DFT results

In experiments on YSe (Fm-3m), the volume is 23.19 Å³/atom (diffraction). DFT (LDA) predicts that rock-salt yttrium monoselenide has a cell volume per atom of 22.5 Å³/atom. As measured, unstrained C (P63/mmc) has a volume of 8.82 Å³/atom (diffraction). DFT (LDA) predicts that graphite (carbon) (No. 194) (-1.5% [11-20] uniaxial strain) has a cell volume per atom of 8.5 Å³/atom. In experiments on unstrained ZnGeN2 (Pna21), the volume is 11.40 Å³/atom (diffraction). PBE+U gives ZnGeN2 (zinc germanium dinitride) (No. 166) ((0001)-plane biaxial strain: -1%) a cell volume per atom of 9.5 Å³/atom. When MgAg (Pm-3m) is measured, the volume is 18.00 Å³/atom (diffraction). DFT (r2SCAN) predicts that B2 MgAg (Pm-3m) has a cell volume per atom of 18.0 Å³/atom. Measurements on unstrained Na2Te (Fm-3m) find a volume of 32.42 Å³/atom (diffraction). rev-vdW-DF2 predicts that antifluorite disodium telluride (-0.8% [110] uniaxial strain) has a cell volume per atom of 31.8 Å³/atom. In experiments on RbI (Fm-3m), the volume is 49.21 Å³/atom (diffraction). DFT (LDA) predicts that rock-salt RbI (Fm-3m) has a cell volume per atom of 44.8 Å³/atom. In experiments on unstrained ZrN (Fm-3m), the volume is 11.99 Å³/atom (diffraction). DFT (PBEsol) predicts that rock-salt zirconium(III) nitride (+1.5% [110] uniaxial strain) has a cell volume per atom of 11.9 Å³/atom. Experiment gives Pb (P63/mmc) a volume of 29.31 Å³/atom (diffraction). DFT (r2SCAN) predicts that hexagonal close-packed elemental lead has a cell volume per atom of 30.8 Å³/atom. DFT (LDA) predicts that SnSi3 (No. 160) has a cell volume per atom of 22.8 Å³/atom. DFT (PBEsol) gives NaLi3F4 (No. 221) a cell volume per atom of 9.4 Å³/atom. As measured, AlAs (F-43m) has a volume of 22.67 Å³/atom (diffraction). PBE+D3 gives zinc-blende aluminium arsenide (No. 216) (remark: doubtful) a cell volume per atom of 23.0 Å³/atom. As measured, BAs (F-43m) has a volume of 13.63 Å³/atom (diffraction). DFT (PBE) predicts that cubic boron monoarsenide has a cell volume per atom of 14.0 Å³/atom. DFT (r2SCAN) gives Ag2H (P-3m1) a cell volume per atom of 12.6 Å³/atom. DFT (LDA) gives zinc-blende SiGe ((001)-plane biaxial strain: +1%) a cell volume per atom of 20.8 Å³/atom. Experimentally, HfN (Fm-3m) at ambient pressure has a volume of 11.53 Å³/atom (diffraction). DFT (PBEsol) gives rock-salt hafnium(III) nitride (No. 225) (under an applied pressure of 4.5 GPa) a cell volume per atom of 11.2 Å³/atom. Measurements on CuPd (Pm-3m) find a volume of 13.34 Å³/atom (diffraction). DFT (LDA) predicts that L10 CuPd has a cell volume per atom of 12.6 Å³/atom. In the lab, NaAlGe (P4/nmm) shows a volume of 21.46 Å³/atom (diffraction). DFT (r2SCAN) gives NaAlGe (No. 129) a cell volume per atom of 21.1 Å³/atom. DFT (r2SCAN) gives SnSi5 (No. 119) ((001)-plane biaxial strain: -1.5%) a cell volume per atom of 21.8 Å³/atom. As measured, unstrained TiCu (P4/nmm) has a volume of 14.22 Å³/atom (diffraction). DFT (PBE) gives γ-TiCu (No. 129) ((110)-plane biaxial strain: -1.2%) a cell volume per atom of 14.3 Å³/atom. Experiment gives GaP (F-43m) at ambient pressure a volume of 20.24 Å³/atom (diffraction). DFT (r2SCAN) predicts that cubic gallium monophosphide (under an applied pressure of 1 GPa) has a cell volume per atom of 20.3 Å³/atom. DFT (PBEsol) predicts that LaRh2Si2 (No. 139) has a cell volume per atom of 17.1 Å³/atom. As measured, unstrained Ni3CdN (Pm-3m) has a volume of 11.40 Å³/atom (diffraction). AM05 gives antiperovskite Ni3CdN ((001)-plane biaxial strain: +3%) a cell volume per atom of 11.3 Å³/atom. PET-OMat-S (machine-learned potential) gives Ca2ZnP2 (I4/mmm) a cell volume per atom of 26.1 Å³/atom. PET-MAD-S 1.6 (machine-learned potential) predicts that D022 niobium trialuminide (+1% [110] uniaxial strain) has a cell volume per atom of 15.9 Å³/atom.